Simulation summary

MgHg<sub>2</sub>Zn<sub>5</sub>S<sub>8</sub> (space group P3m1) / GGA-PBEsol (remark: doubtful) / mean clamped-ion dielectric constant 6.832 / isotropic average of the lattice thermal conductivity tensor at room temperature 3.181 W/m-K / 300 K lattice thermal conductivity (LTC) transverse to the c axis 4.135 W/m-K / κ<sub>L</sub> along the c axis at room temperature 1.275 W/m-K / lattice thermal conductivity (κ<sub>xx</sub> + κ<sub>yy</sub> + κ<sub>zz</sub>)/3 at room temperature with one isotope per element 3.303 W/m-K / polarization-averaged long-wavelength refractive index 2.614
BaSrCa<sub>2</sub>As<sub>2</sub>O (space group I4mm) / GGA-PBEsol (remark: doubtful) / mean clamped-ion dielectric constant 8.713 / polarization-averaged long-wavelength refractive index 2.952
MgBeSe2 (space group I-42d) / r²SCAN / mean clamped-ion dielectric constant 4.940 / polarization-averaged long-wavelength refractive index 2.223 / birefringence n<sub>∥</sub> − n<sub>⊥</sub> relative to the optic axis -0.007
Li<sub>2</sub>Pb<sub>2</sub>Se<sub>3</sub> (space group C2/m) / GGA-PBEsol (remark: doubtful) / mean clamped-ion dielectric constant 10.52 / polarization-averaged long-wavelength refractive index 3.244
Li<sub>2</sub>CuAsS<sub>4</sub> (space group I-42m) / GGA-PBEsol (remark: doubtful) / mean clamped-ion dielectric constant 8.166 / polarization-averaged long-wavelength refractive index 2.858
Mg<sub>2</sub>SnGeN<sub>4</sub> (space group Pmn2<sub>1</sub>), -1% [100] uniaxial strain / r2SCAN+D3(BJ)-ATM / mean clamped-ion dielectric constant 5.092 / polarization-averaged long-wavelength refractive index 2.256
Ca<sub>4</sub>N<sub>2</sub>Se (space group Cmcm) / GGA-PBEsol (remark: doubtful) / mean clamped-ion dielectric constant 6.843 / isotropic average of the lattice thermal conductivity tensor at room temperature 2.706 W/m-K / lattice thermal conductivity (κ<sub>xx</sub> + κ<sub>yy</sub> + κ<sub>zz</sub>)/3 at room temperature with one isotope per element 2.730 W/m-K / polarization-averaged long-wavelength refractive index 2.616
AgBS<sub>2</sub> (space group C2/c) / r²SCAN / mean clamped-ion dielectric constant 5.406 / polarization-averaged long-wavelength refractive index 2.325
Li3H3I2ClBr3 (space group Cm) / r²SCAN / mean clamped-ion dielectric constant 2.810 / polarization-averaged long-wavelength refractive index 1.676
Zn<sub>3</sub>STe<sub>2</sub> (space group Cc) / r2SCAN+D4 / mean clamped-ion dielectric constant 7.180 / polarization-averaged long-wavelength refractive index 2.679
Ge<sub>5</sub>HfN<sub>8</sub> (space group R-3m) / GGA-PBEsol (remark: doubtful) / mean clamped-ion dielectric constant 7.990 / isotropic average of the lattice thermal conductivity tensor at room temperature 9.819 W/m-K / 300 K lattice thermal conductivity (LTC) transverse to the c axis 9.220 W/m-K / lattice thermal conductivity (κ<sub>xx</sub> + κ<sub>yy</sub> + κ<sub>zz</sub>)/3 at room temperature with one isotope per element 10.03 W/m-K / polarization-averaged long-wavelength refractive index 2.827
BaCa3O4 (space group Pm-3m) / AM05 / mean clamped-ion dielectric constant 3.977 / polarization-averaged long-wavelength refractive index 1.994 / birefringence n<sub>∥</sub> − n<sub>⊥</sub> relative to the optic axis 0.000
BiNbO4 (space group Cmc21), -1% biaxial strain in the (001) plane / r2SCAN+D3(BJ) / mean clamped-ion dielectric constant 5.875 / polarization-averaged long-wavelength refractive index 2.424
SnO<sub>2</sub> (stannic oxide) (space group I-4) / r²SCAN / mean clamped-ion dielectric constant 2.591 / polarization-averaged long-wavelength refractive index 1.610 / birefringence n<sub>∥</sub> − n<sub>⊥</sub> relative to the optic axis -0.001; vs lab value: SnO2 (P42/mnm): electronic permittivity = 4.05 (average over crystal directions), refractive index = 1.997 (at 589 nm); SnO2 (cassiterite, P42/mnm): size of the birefringence = 0.1 (single crystal, at 589 nm, natural mineral)
Sr<sub>2</sub>ZnO<sub>2</sub>Br<sub>2</sub> (space group C2/m) / r²SCAN / mean clamped-ion dielectric constant 3.500 / polarization-averaged long-wavelength refractive index 1.871
LaLuNb<sub>2</sub>O<sub>8</sub> (space group Cm) / GGA-PBEsol / mean clamped-ion dielectric constant 5.340 / polarization-averaged long-wavelength refractive index 2.311